Formula; Space group; Theory; Result; experimental value
NaCuS; P63/mmc; HSE; calculated E_g^dir 1.51 eV; -
ZrSCl; I4̄m2, tetragonal; HSE; calculated E_g^dir 0.74 eV; -
MnZn₄N₄F; I4̄, tetragonal; HSE; calculated E_g^dir 2.36 eV; -
GaPtSe₃; P3m1, trigonal; HSE; calculated E_g^dir 1.45 eV; -
orthorhombic Cu₃AsS₄; -; HSE; calculated E_g^dir 0.93 eV; smallest direct gap 1.44 eV (optical and photocurrent spectra)
Cs₂SF₆; Pc, monoclinic; HSE; calculated E_g^dir 6.61 eV; -
Si₂O₇S; C2, monoclinic; HSE; "calculated E_g^dir 7.51 eV; mass density 2.29 g/cm³; formation energy with respect to competing phases -18 meV per atom"; -
Ag₂LiPS₄; I222, orthorhombic; HSE; calculated E_g^dir 2.13 eV; -